First-principles data

FeCo2Te4 in C2/m, at 10 GPa
functional: r²SCAN+rVV10
average DOS within approximately ±0.2 eV of the Fermi level: 0.424 states/eV per atom
spin polarization near E_F: -9.48 %
max. atomic spin moment m_s: 1.194 μ_B

Pb2ZrHfO6 in R3m, +0.8% uniaxial strain along [0001]
functional: PBE
remark: doubtful
m_h* (harmonic average over directions): 0.975 m_e

CsFeTlF6 in Imma
functional: PBE+U
max. atomic spin moment m_s: 3.780 μ_B

MoSSe in P3m1
functional: HSE06@PBE
calculated electronic band gap: 1.1 eV
lab value: MoSSe (P3m1): band gap 1.96 eV (film, 1 layer, 13 K, scanning tunnelling spectroscopy)